ClPPd2Sb2 (space group P21)
functional: PET-OMat-S (machine-learned potential)
formation energy: -0.37 eV per atom

AsNiSc (space group F-43m)
functional: DFT-LDA
formation energy: -1.08 eV per atom

InLuTe2 (space group I4/mcm)
functional: GGA-PBEsol
formation energy: -0.67 eV per atom

GaAl5N5As (space group P3m1)
functional: rVV10
formation energy: -1.04 eV per atom

Ag3Cu3Sn2 (space group Pmm2)
functional: AM05
formation energy: 0.06 eV per atom

Co6Zr7 (space group R-3m)
functional: GGA-PBE
formation energy: -0.26 eV per atom

Pt3NiAl4 (space group R3)
functional: r²SCAN
formation energy: -0.99 eV per atom

NbVW2 (space group P2/m)
functional: SevenNet-l3i5 (machine-learned potential)
formation energy: -0.04 eV per atom

Si8Ta7Zr (space group Pmmm)
functional: PET-MAD-S 1.6 (machine-learned potential)
formation energy: -0.24 eV per atom

Cu5Fe3 (space group P4mm)
functional: GGA-PBEsol
formation energy: 0.11 eV per atom

GeMn3 (space group Pm-3m)
functional: r²SCAN
remark: doubtful: it includes the strain energy of another functional's geometry
formation energy: 0.02 eV per atom

Ca2Zr2Se3Te3 (space group Amm2)
functional: rev-vdW-DF2
formation energy: -1.14 eV per atom

GeSiV (space group F222)
functional: PET-OMat-S (machine-learned potential)
formation energy: -0.28 eV per atom

AgZn (space group P4/mmm), started as P4/mmm
functional: GGA-PBE
remark: doubtful: it includes the strain energy of another functional's geometry
formation energy: -0.03 eV per atom
measured: AgZn (Pm-3m): formation enthalpy -13 kJ/mol

AgF7Ni3 (space group Imma)
functional: PBE+U
formation energy: -2.07 eV per atom

CoRuSi6V (space group I4mm)
functional: GGA-PBE
formation energy: -0.30 eV per atom

VMoAs2 (space group P3m1)
functional: r²SCAN
formation energy: -0.39 eV per atom

CoNiRu (space group P3m1)
functional: MACE-MPA-0 (machine-learned potential)
formation energy: 0.16 eV per atom

La2N2S2Sn (space group P-6m2)
functional: PET-MAD-S 1.6 (machine-learned potential)
formation energy: -1.01 eV per atom

O6PbRuSr2 (space group P4/mmm)
functional: DFT-LDA
formation energy: -1.95 eV per atom

Ge3Si3Sn2 (space group Cm)
functional: GGA-PBEsol
formation energy: 0.10 eV per atom

AlAs5In5N (space group Pm)
functional: MACE-MPA-0 (machine-learned potential)
formation energy: -0.14 eV per atom

BeF4KNa (space group P63)
functional: MS2
remark: doubtful: it includes the strain energy of another functional's geometry
formation energy: -3.01 eV per atom

CuTe (space group Fm-3m)
functional: MACE-MPA-0 (machine-learned potential)
remark: doubtful: it includes the strain energy of another functional's geometry
formation energy: 0.00 eV per atom
measured: CuTe (Pmmn): formation enthalpy -23.6 kJ/mol (powder, 298 K, emf)

Fe2OSe (space group R-3m)
functional: GGA-PBEsol
remark: not the ground state
formation energy: -0.35 eV per atom

LiMoTa2 (space group Fm-3m)
functional: r²SCAN
formation energy: 0.22 eV per atom

AsCd2RbS (space group I-4m2)
functional: GGA-PBE
formation energy: -0.49 eV per atom

GeIrNiSi (space group Pmn21)
functional: vdW-DF2
remark: doubtful: it includes the strain energy of another functional's geometry
formation energy: -0.08 eV per atom

H4Pb (space group Cmcm)
functional: GGA-PBE
remark: doubtful: it includes the strain energy of another functional's geometry
formation energy: 0.17 eV per atom

GeNi2Si (space group Pmc21)
functional: GGA-PBE
remark: doubtful: it includes the strain energy of another functional's geometry
formation energy: -0.38 eV per atom

AgNaSe (space group P4/nmm)
functional: r2SCAN+rVV10
formation energy: -0.73 eV per atom

Ca2CdSnF8 (space group P4mm)
functional: PBE+D3(BJ)
formation energy: -2.91 eV per atom